First-principles data

- K$_2$PdTe$_2$ [Cmc2$_1$, No. 36]: r2SCAN density 4.33 g/cm³, energy above competing phases 14 meV/atom, cohesive energy 3.00 eV/atom
- SrYOs3Si3 [P4/nmm]: r2SCAN density 9.16 g/cm³, cohesive energy 6.13 eV/atom, states at Fermi level 0.54 per eV per atom
- KPd$_2$O$_3$ [R$\bar{3}$m, No. 166]: r2SCAN energy of formation -0.93 eV per atom
- Tl$_3$SbS$_3$ [R3m, No. 160]: PBE energy of formation -0.35 eV per atom
- CsTiNbO$_5$ [C2/m, No. 12]: r2SCAN density 4.68 g/cm³, energy above competing phases -19 meV/atom, cohesive energy 6.22 eV/atom
- YCuTe2 [P3m1]: r2SCAN energy of formation -1.06 eV per atom
- Ba$_3$CoFe$_2$O$_9$ [P6$_3$mc, No. 186]: r2SCAN net moment 0.00 μB per atom
- HfIrAl [P$\bar{6}$2m, No. 189]: r2SCAN net moment 0.00 μB per atom
- TiTaOs$_2$ [Fm$\bar{3}$m, No. 225]: PBE calculated band gap 0.00 eV
- CsWCl$_5$ [P4/m, No. 83]: r2SCAN+U net moment 0.00 μB per atom
- NaBeBr$_3$ [C2, No. 5]: r2SCAN density 3.03 g/cm³, energy above competing phases 32 meV/atom, cohesive energy 3.16 eV/atom
- RbSrCaCl5 [Ima2]: r2SCAN+rVV10 net moment 0.00 μB per atom
- K$_2$Tl$_8$Se$_5$ [P1, No. 1]: r2SCAN+rVV10 net moment 0.00 μB per atom
- AlSiCN [Pmc2$_1$, No. 26]: r2SCAN net moment 0.00 μB per atom
- Gd$_3$Ga$_5$O$_{12}$ [Ia$\bar{3}$d, No. 230]: r2SCAN density 7.10 g/cm³, energy above competing phases -44 meV/atom, cohesive energy 5.79 eV/atom [observed: density 7.05 g/cm³ (garnet, single crystal)]
- Ca3Ir4Si4 [I-43m]: PBE shear modulus 53 GPa, Young's modulus 141 GPa
- Eu3(PO4)2 [R-3m]: r2SCAN volume 12.8 Å³ per atom
- NiAs-type MnSe: r2SCAN largest atomic moment 4.33 μB, magnetisation 0.00 T, lead of parallel spins over the best other order -179 meV per magnetic atom
- BeSi$_2$P$_2$ [I4$_1$/amd, No. 141]: r2SCAN net moment 0.00 μB per atom
- K$_4$PdP$_2$Cl$_2$ [Ima2, No. 46]: r2SCAN+rVV10 net moment 0.00 μB per atom
- ThRh3B [Pm-3m]: r2SCAN energy of formation -0.93 eV per atom
- simple cubic P: PBE volume 14.6 Å³ per atom [observed: P (Cmce): volume 19.03 Å³/atom (293 K, diffraction)]
- K$_2$SnTe$_5$ [I4/mcm, No. 140]: r2SCAN+rVV10 volume 34.4 Å³ per atom
- MgCoB [P4/nmm, No. 129]: r2SCAN+rVV10 net moment 0.00 μB per atom
- Y$_3$Mg$_3$FeSb$_2$ [P$\bar{6}$2m, No. 189]: PBE largest atomic moment 2.32 μB, magnetisation 0.00 T, size of the spin polarisation at Fermi level 0.0 %, lead of parallel spins over the best other order -141 meV per magnetic atom
- NaLaO$_2$ [R$\bar{3}$m, No. 166]: r2SCAN calculated band gap 2.38 eV
- Li$_2$Se [P6$_3$mc, No. 186]: HSE06 calculated band gap 3.89 eV
- Cs$_2$CdBr$_4$ [Ama2, No. 40]: HSE06 calculated band gap 4.73 eV
- CrSCl [I4$_1$md, No. 109]: HSE06 calculated band gap 2.75 eV
- TlCdF$_3$ [Pm$\bar{3}$m, No. 221]: HSE06 net moment 0.00 μB per atom
- Cs3(TeO3)I [R3m]: HSE06 calculated band gap 4.61 eV
- ThRu$_4$Sb$_{12}$ [Im$\bar{3}$, No. 204]: r2SCAN net moment 0.00 μB per atom